Calculated properties

* rhombohedral ScLiSe2 [No. 160]: PBEsol (remark: without LO-TO splitting) highest optical phonon frequency at Γ 417 1/cm
* tetragonal Al4GeAs2Se [No. 121]: HSE06 (remark: doubtful: two programs disagree under PBEsol) lattice parameter c 11.48 Å
* Sb4S3SeTe2 [R3m], +3.6% shear strain between [11-20] and [1-100]: r2SCAN+D3(BJ) theoretical smallest direct gap 0.277 eV
* cubic MgAuCuGa [No. 216]: rVV10+SOC ΔHf -0.2 eV atom⁻¹
* tetragonal MgZn4Te5 [No. 82]: r2SCAN εs 10
* BaSrPt2Ga2Sn4 [Amm2]: HSE12s theoretical band gap 0.0 eV
* rhombohedral TlPF6 [No. 148]: r2SCAN lowest optical-branch frequency at the BZ center (negative for an imaginary mode) 50.53 1/cm, average electronic part of the relative permittivity 2.256, direction-averaged n(0) 1.502
* Zr2SSeTe2 [P3m1], -0.8% uniaxial strain along [11-20]: rVV10 N(E) within ~0.2 eV of EF 0.504 states/eV per atom, energy relative to the unstrained structure 0.328 meV per atom, σ (uniaxial, tension positive) -0.317 GPa
* trigonal Cs2PbCl6 [No. 164]: PBEsol (remark: without LO-TO splitting) highest optical phonon frequency at Γ 260 1/cm
* WSSe [R3m], at 2 GPa: DD-RSH-CAM theoretical smallest direct gap 2.258 eV [measured: WSSe (alloy, P63/mmc): optical gap 1.77 eV (1 layer, micro-photoluminescence peak)]
* triclinic Cu2Hg2In2TeS5 [No. 1]: PBEsol bulk modulus 64 GPa
* trigonal PbAu2ZnGa [No. 156]: RPA@r2SCAN (remark: doubtful: it includes the strain energy of another functional's geometry) ΔHf -0.1 eV atom⁻¹
* zincite (ZnO), +3.6% shear, axes [1-100] and [11-20]: r2SCANh theoretical smallest direct gap 2.070 eV [measured: unstrained ZnO (P63mc): band gap 3.2 eV (bulk)]
* V2W [P-3m1]: r2SCAN ρ(300 K) 17 μΩ cm
* orthorhombic LaMoN3 [No. 26]: LDA orientationally averaged effective hole mass (harmonic average) 0.875 m_e
* SrAs2Se3S [P1]: AM05 (remark: doubtful: it includes the strain energy of another functional's geometry) ΔHf -0.6 eV atom⁻¹